First-principles data

## Ba2InSbSe5 [#36]
DFT (LDA) results
hole effective mass (harmonic mean over directions): 0.529 m0

## rock salt VN [#225]
DFT (LDA) results
bulk elastic modulus: 363 GPa
experiment: VN (Fm-3m): bulk modulus 268 GPa (single crystal, film, Voigt-Reuss-Hill average of measured single-crystal elastic constants)

## B3As2Sb [#44], on the lattice of B3P2Sb
HSE06@PBE results
calculated E_g^dir: 1.938 eV

## trigonal Se [P3121]
rVV10 results
volume: 26.8 Å3/atom
experiment: volume 26.10 Å³/atom (diffraction)

## KLaAu4O8 [#82], on the lattice of RbLaAu4O8
HSE06@PBE results
calculated electronic band gap: 3.20 eV

## InGa2As3 [P63mc]
DFT-PBEsol results
density: 5.402 g cm⁻³
average nearest-neighbour interatomic distance: 2.485 Å
a: 4.090 Å
c-axis length: 20.33 Å
mean distance d_avg of the 4 nearest atoms from the As site: 2.518 Å

## InScZnO4 [#160], +1% biaxial strain in the (0001) plane
DFT (LDA) results
calculated electronic band gap: 1.88 eV

## In3GaS4 [#8]
HSE06@PBE results
calculated electronic band gap: 1.56 eV

## TaNbC2 [#174], at 4 GPa
DFT-PBE results
density of states within about 0.4 eV of the Fermi energy: 0.571 states/eV per atom

## Pb6PAs3 [R-3m], +0.5% biaxial strain in the (0001) plane
LAK results
remark: doubtful: it includes the strain energy of another functional's geometry
E(ε) − E(0): -2.332 meV per atom

## Hf2Zr3CN4 [#107], -1% uniaxial strain along [110]
revTPSS results
density of states within about 0.2 eV of the Fermi energy: 0.301 states/eV per atom

## w-BN [#186], +0.8% biaxial strain in the (10-10) plane
r²SCAN+D3(BJ)-ATM results
E(ε) − E(0): 2.462 meV per atom
average in-plane stress (σ_xx + σ_yy)/2 (tensile > 0): 8.270 GPa

## Au4NCl [I-4m2], at 4 GPa
DFT (r2SCAN) results
calculated electronic band gap: 0.00 eV

## HfZr2O6 [#164]
HSE06@PBE results
calculated electronic band gap: 5.40 eV

## TaCoTi [#156]
AM05 results
density of states within about 0.2 eV of the Fermi energy: 1.515 states/eV per atom
average Fermi velocity: 1.905 10⁵ m/s
degree of spin polarisation around E_F: 13.08 %
maximum local spin moment: 0.443 μ_B

## InN, -2.25% biaxial strain in the (10-10) plane
DFT-PBE results
c-axis length: 5.647 Å
density: 6.875 g cm⁻³
average nearest-neighbour interatomic distance: 2.161 Å
minimum distance from N to its nearest neighbors: 2.161 Å
longest N–neighbour distance in the first coordination sphere: 2.167 Å
lattice strain Δd/d_0 of the (10-10) planes: 1.985 %
experiment: unstrained InN (P63mc): a = 3.54, c = 5.7 Å; unstrained InN (wurtzite, P63mc): density 6810 kg/m³ (300 K)

## Cd3ZnSe4 [#156]
PBE+D3(BJ) results
m_e*: 0.07 m0

## Cu4InGa3O8 [P-3m1], +3% biaxial strain in the (0001) plane, other dimensions held
DFT-PBE results
average nearest-neighbour interatomic distance: 1.940 Å
minimum distance from Cu to its nearest neighbors: 1.880 Å
longest Cu–neighbour distance in the first coordination sphere: 1.883 Å

## Na2MgC2O6 [#148], at 7.5 GPa
DFT (r2SCAN) results
lowest optical-branch frequency at the BZ center (negative for an imaginary mode): 139.1 cm⁻¹
average ε_∞: 2.465
mean long-wavelength refractive index: 1.570
linear birefringence (e-ray index minus o-ray index): -0.150
experiment: Na2MgC2O6 (eitelite, R-3) at ambient pressure: refractive index 1.605 (at 589 nm, in the basal plane)

## InYAl4N6 [#156]
PET-MAD-S 1.6 (machine-learned potential) results
ΔH_f: -1.24 eV/atom

## HfZrTi2O8 [#35]
MACE-MPA-0+D3(BJ) (machine-learned potential) results
volume: 11.6 Å3/atom

## AlB7N8 [#44]
r²SCAN+D3(BJ) results
a: 2.569 Å
b: 26.62 Å
c-axis length: 4.516 Å
density: 2.309 g cm⁻³
average nearest-neighbour interatomic distance: 1.472 Å

## ZrTiSi2 [#59]
DFT (r2SCAN) results
remark: doubtful: it includes the strain energy of another functional's geometry
ΔH_f: -0.57 eV/atom

## VNbO4 [#65], on the lattice of TaNbO4
DFT-PBEsol results
average nearest-neighbour interatomic distance: 2.001 Å
mean distance d_avg of the 6 nearest atoms from the V site: 2.016 Å